At the LDA level, orthorhombic NiCo3Si8 (nickel cobalt silicide) (space group Cmmm) ((001) biaxial strain, ε = -0.8%) shows a calculated band gap Eg of 0.00 eV.

At the GW (G0W0@r2SCAN) level, AgCNS (space group C2/c) (+3% uniaxial strain along [100]) shows a calculated band gap Eg of 3.81 eV. Measurements on AgCNS (C2/c) find a band gap of 3.4 eV (powder, nanostructure, diffuse reflectance).

According to LDA, rhombohedral SrWF6 (strontium tungsten fluoride) (space group R-3m) (remark: doubtful: the cell is unstable against strain in DFT) has an elastic constant C44 of 16.55 GPa, a ν_VRH of 0.395, a longitudinal sound velocity vl (polycrystalline) of 4.497 km/s, a vt (polycrystal) of 1.870 km/s and an elastic-constant Debye temperature TD of 271.2 K.

According to HISS, fergusonite lutetium orthoniobate (keeping the DyNbO4 lattice) has a calculated band gap Eg of 6.08 eV.

At the HSE06 level, tetragonal LiCa2RuO6 (lithium calcium ruthenium oxide) (space group I4/m) (uniaxially strained by +1.6% along [110]) (remark: doubtful: the cells may differ in a second way, such as a distortion that only some of them made, so their differences needn't come from the stated change) shows a calculated band gap Eg of 0.63 eV.

According to AM05, tetragonal intermetallic TiCu2Ga5 (space group I4/mmm) ((001) biaxial strain, ε = +1%) has a density of states within about 0.2 eV of the Fermi energy of 0.309 states/eV per atom.

According to r²SCAN, cubic intermetallic CoPt3 (space group Pm-3m) has a density of states within about 0.2 eV of the Fermi energy of 0.795 states/eV per atom, a mean magnitude of the group velocity on the Fermi surface of 4.240 10⁵ m/s, a spin polarization around the Fermi energy of -16.95 % and a maximum spin magnetic moment on a single atom of 2.208 μB. Measurements on CoPt3 (Pm-3m) find an ordered moment of 1.64 μB (L1_2 ordered, for Co, bulk, chemically ordered, polarized neutron scattering).

At the SevenNet-0 (machine-learned potential) level, orthorhombic intermetallic FeRuPtAu5 (space group Pmm2) (remark: doubtful: it relaxed to a cell whose proportions differ from the given one's by over 8%; without LO-TO splitting) shows an ω_max(Γ) of 190 cm^-1.

At the MACE-MPA-0 (machine-learned potential) level, monoclinic CrAuTe4 (chromium gold telluride) (space group P2/m) shows a formation enthalpy of -0.17 eV per atom.

According to r2SCAN+rVV10, rhombohedral Ba2SnI6 (barium tin iodide) (space group R-3m) (keeping the Sr2SnI6 lattice) has an average electron effective mass of 0.42 m_0.

According to mBEEF, tetragonal intermetallic Pt3CuNiAl3 (space group I4mm) has a density of states within about 0.4 eV of the Fermi energy of 0.429 states/eV per atom.

According to mTASK, MnPd4Pt (space group C2/m) (+1% biaxial strain in the (001) plane) has a calculated band gap Eg of 0.00 eV.

At the PBEsol level, trigonal intermetallic V2Co (space group P-3m1) shows a density of states within about 0.2 eV of the Fermi energy of 1.106 states/eV per atom, a spin polarization around the Fermi energy of 45.72 % and a maximum spin magnetic moment on a single atom of 0.709 μB.

According to r²SCAN, Zr2Co2Li (space group Immm) (-2% uniaxial strain along [010]) has a strain energy of 2.828 meV/atom and a uniaxial normal stress (compression negative) of -2.709 GPa.

According to r2SCAN+rVV10, tetragonal Y2Ni4AlGe3 (yttrium nickel aluminum germanide) (space group P-4m2) (uniaxially strained by +3% along [100]) has a calculated band gap Eg of 0.00 eV.

At the PBEsol+DMFT level, tetragonal intermetallic Fe3GaAl2 (space group P4/mmm) shows a max. long-lived d moment (PM state) of 0.619 μB, a maximum short-time (τ = 0) d-shell moment of 1.754 μB and a mass enhancement factor of 1.771.

At the DD-r2SCANH level, monoclinic HgN4H8Cl2 (space group C2/m) shows an optical absorption threshold at 10 per micron of 6.984 eV, a 589 nm reflectivity of 6.691 %, an index of refraction at 589 nm of 1.698, a k (589 nm) of 0.000, an index of refraction at 193 nm of 2.027 and a k (193 nm) of 0.038.

According to r²SCAN, hexagonal Mn3N (manganese nitride) (space group P6322) ((10-10) biaxial strain, ε = +0.8%) has a cell volume per atom of 11.7 Å3/atom.

At the BEEF-vdW level, monoclinic intermetallic Ta5Al (space group C2/m) (P = 6 GPa) shows a density of states within about 0.2 eV of the Fermi energy of 0.787 states/eV per atom.

At the HSE06+D3 level, cubic xenon (space group Im-3m) shows a density of 3.002 g/cm³, a mean NN distance of 4.552 Å, an a of 5.257 Å and a ⟨d⟩ from the Xe site to its 8 NNs of 4.552 Å. In the lab, Xe (solid, Fm-3m) shows a density of 3.77 g/cm³ (solidified gas).

According to PBEsol, rhombohedral SrLa2RuO6 (strontium lanthanum ruthenium oxide) (space group R-3) has a cell volume per atom of 14.5 Å3/atom.

At the HISS level, cubic Ca6Ga2O (calcium gallium oxide) (space group Fm-3m) shows a lowest optical phonon frequency at Γ (imaginary shown as negative) of -55.94 cm^-1.

According to LDA, orthorhombic Br3F (space group Cmc21) (P = 6 GPa) has an average electron effective mass of 0.40 m_0.

According to LDA, Mg3ZnS2Se2 (space group P3m1) has a calculated band gap Eg of 1.87 eV.

According to r²SCAN, tetragonal BaCaCuZn4Ge3 (space group P-4m2) ((001) biaxial strain, ε = -1.5%) has a cell volume per atom of 19.4 Å3/atom.

According to PBEsol, monoclinic Zr4HfWN6 (zirconium hafnium tungsten nitride) (space group C2/m) has a cell volume per atom of 13.1 Å3/atom.

According to HSE12s, B1 neptunium monosulfide (remark: doubtful: the cells may be in different spin or electronic states, so their differences needn't come from the stated change) has a cell volume per atom of 20.9 Å3/atom.

At the PET-MAD-S 1.6 (machine-learned potential) level, VWGe4 (space group C2/m) shows a cell volume per atom of 14.7 Å3/atom.

According to r²SCAN, hexagonal intermetallic Mn3Sn (space group P63/mmc) (P = 6 GPa) (remark: doubtful) has a cell volume per atom of 15.3 Å3/atom.

According to r²SCAN, CuGa2Te4 (space group P-42m) has a compression modulus of 38 GPa.

At the PBEsol level, tetragonal intermetallic Sc3Rh2Pt (space group P4/mmm) ((001) biaxial strain, ε = -3%) (remark: doubtful: the k-mesh, or the interpolation on it, may be too coarse) shows a density of states within about 0.2 eV of the Fermi energy of 0.405 states/eV per atom, a strain energy of 19.14 meV/atom and a mean in-plane normal stress in the tension-positive convention of -4.172 GPa.

According to PBEsol, tetragonal intermetallic ErTi2Ga4 (space group I4/mmm) ((001) biaxial strain, ε = +1.5%) has a magnetic moment per atom of 0.38 μB/atom. When unstrained ErTi2Ga4 (I4/mmm) is measured, the saturation moment per atom is 1.286 μB (magnetisation).